| Formula | Symmetry | Case | Method | Remark | Result | measured |
|---|---|---|---|---|---|---|
| LaScBiAlO6 | #146 | [11-20], [1-100] shear strain component = +5.4% | DFT (PBE) | - | elastic strain energy 8.785 meV per atom; shearing stress (τ) 3.854 GPa | - |
| Al2PBi | #160 | cell parameters taken from Al2PSb | PBE+D3 | - | density of electronic states g(E) within roughly 0.2 eV on either side of the Fermi level 0.059 states/eV per atom | - |
| MnPt2Al | #225 | - | DFT (PBE) | - | density of electronic states g(E) within roughly 0.2 eV on either side of the Fermi level 0.472 states/eV per atom; mean Fermi speed 6.736 10⁵ m/s; spin polarization P close to the Fermi level -16.68 %; largest atomic spin magnetic moment 3.715 μB | - |
| Pd2Ir2GeSi3 | #6 | - | DFT (PBE) | - | density of electronic states g(E) within roughly 0.2 eV on either side of the Fermi level 0.238 states/eV per atom | - |
| Mo2SSe3 | - | sheet | HSE06 hybrid DFT | doubtful | electron affinity χ 3.7 eV | - |
| Cr3Si-type Nb3Pt | - | at 8 gigapascals | PET-OMat-S (machine-learned potential) | - | lowest ω_opt(Γ) (< 0 if imaginary) 110.3 1/cm | - |
| Pt2S2SeTe | Cm | - | PBE+D3(BJ) | - | volume 20 Å^3/atom | - |
| SnHfSi2O8 | #44 | - | r2SCAN meta-GGA | - | me* 0.36 m_0 | - |
| manganese copper nitride (Mn3CuN) | #115 | - | DFT (PBEsol) | - | density of electronic states g(E) within roughly 0.4 eV on either side of the Fermi level 0.826 states/eV per atom; largest atomic spin magnetic moment 2.132 μB | Mn3CuN (tetragonal, P4/mmm): ordered moment = 1.12 μB (for Mn, Mn III site, approximate) |
| rock-salt AgCl | Fm-3m | +2.4% biaxial strain in the (111) plane, other dimensions held | DFT (PBEsol) | without LO-TO splitting | ω_max(Γ) 96 1/cm | unstrained AgCl (Fm-3m): highest zone-centre phonon = 105 cm⁻¹ (290 K, far-infrared reflection) |
| 3C-SiC | F-43m | -3% biaxial strain in the (001) plane, other dimensions held | SCAN | - | calculated band gap Eg 1.5 eV | unstrained SiC (beta, F-43m): band gap = 2.4 eV |
| PbC | #166 | - | r2SCAN meta-GGA | - | density of electronic states g(E) within roughly 0.2 eV on either side of the Fermi level 0.328 states/eV per atom; mean Fermi speed 7.965 10⁵ m/s | - |
| nitinol (TiNi) | #51 | at 9 gigapascals | SCAN | - | volume 13 Å^3/atom | TiNi (P21/m) at ambient pressure: volume = 13.73 Å³/atom (diffraction) |
| fluorite-type CoSi2 | Fm-3m | -1.6% biaxial strain in the (001) plane | vdW-DF2 | - | density of electronic states g(E) within roughly 0.2 eV on either side of the Fermi level 0.388 states/eV per atom; mean Fermi speed 6.792 10⁵ m/s; elastic strain energy 3.005 meV per atom; ⟨σ∥⟩ (tension positive) -2.381 GPa | - |
| Sc2YN3 | P-3m1 | - | DFT (PBE) | - | lowest ω_opt(Γ) (< 0 if imaginary) 143.7 1/cm | - |
| Ag3Pd3Sn2 | Pm | - | DFT-LDA | - | formation energy -0.3 eV atom⁻¹ | - |
| GaAlP2 | #26 | [010], [001] shear strain component = +2.25% | DFT (PBE) | - | direction-averaged hole mass mh (harmonic mean) 0.336 m_0; elastic strain energy 1.300 meV per atom; shearing stress (τ) 0.887 GPa | - |
| Cs2LiIrC6N6 | #225 | - | DFT (PBEsol) | without LO-TO splitting | ω_max(Γ) 2224 1/cm | - |
| IrAl2 | #225 | - | DFT (PBEsol) | - | density of electronic states g(E) within roughly 0.2 eV on either side of the Fermi level 0.418 states/eV per atom; mean Fermi speed 8.465 10⁵ m/s | - |
| 9R lithium | - | - | BLYP | - | volume 20 Å^3/atom | volume = 21.06 Å³/atom (20 K, diffraction) |
| lead metaniobate (PbNb2O6) | #146 | under biaxial strain of +0.5% in the (0001) plane | DFT (PBE) | doubtful | direction-averaged hole mass mh (harmonic mean) 2.072 m_0 | - |
| tetragonal barium titanate | #99 | - | CHGNet 0.3.0+D3(BJ) (machine-learned potential) | - | volume 13 Å^3/atom | volume = 12.86 Å³/atom (diffraction) |
| anatase TiO2 | I41/amd | - | PET-MAD-S 1.6 (machine-learned potential) | - | volume 11 Å^3/atom | volume = 11.36 Å³/atom (diffraction) |
| TiTaSiGe | #47 | - | DFT (PBEsol) | - | maximum first-shell Ta–neighbour separation r_max 2.943 Å | - |
| iridium diselenide (IrSe2) | #164 | biaxially strained by +2.4% in the (0001) plane, cell otherwise fixed | PBE+D3(BJ) | - | electronic density of states at the Fermi level N(EF) 0.671 states/eV per atom; mean Fermi speed 3.897 10⁵ m/s; elastic strain energy 15.44 meV per atom; ⟨σ∥⟩ (tension positive) 5.098 GPa | - |
| V3SiO8 | #23 | - | PBE+U | - | magnetic moment per atom 0.2 μ_B/atom | - |
| 2H-tungsten ditelluride | - | - | LDA (VWN) | - | calculated band gap Eg 0.8 eV | WTe2 (1T', 6-layer polytype): band gap = 0.06 eV (quantum spin Hall monolayer on bilayer graphene/6H-SiC, ARPES) |
| thortveitite (scandium disilicate) | #12 | under biaxial strain of -2% in the (001) plane | SevenNet-l3i5 (machine-learned potential) | - | volume 12 Å^3/atom | unstrained Sc2Si2O7 (C2/m): volume = 11.47 Å³/atom (diffraction) |
| GeC5 | P3m1 | +2.4% biaxial strain in the (0001) plane | DFT-LDA | - | average high-frequency dielectric constant 7.244; long-wavelength index of refraction (isotropic average) 2.692; double refraction (ne − no) -0.043 | - |
| Mg3ZnO4 | #221 | under biaxial strain of -0.8% in the (001) plane | DFT-LDA | - | calculated band gap Eg 2.1 eV | - |
| GaAl3N4 | #6 | under biaxial strain of +1% in the (010) plane | DFT (PBEsol) | - | lowest ω_opt(Γ) (< 0 if imaginary) 169.7 1/cm; average high-frequency dielectric constant 4.901; long-wavelength index of refraction (isotropic average) 2.214 | - |
| germanium-I | - | - | DFT (PBEsol) | - | longitudinal wave velocity of the polycrystalline aggregate 5.037 km s⁻¹; transverse sound velocity vt of the polycrystalline aggregate 2.992 km s⁻¹; Debye temperature derived from elastic moduli 344.6 K | longitudinal speed of sound = 5.41 km/s, transverse speed of sound = 3.26 km/s, Debye temperature = 374 K |